BaBeF₄ (#88) by r2SCAN -> volume 14.0 Å3/atom; vs lab value: BaBeF4 (Pnma): volume 13.59 Å³/atom (diffraction)
LiGe (#63) by r2SCAN -> volume 17.0 Å3/atom; vs lab value: LiGe (I41/a): volume 17.23 Å³/atom (293 K, diffraction)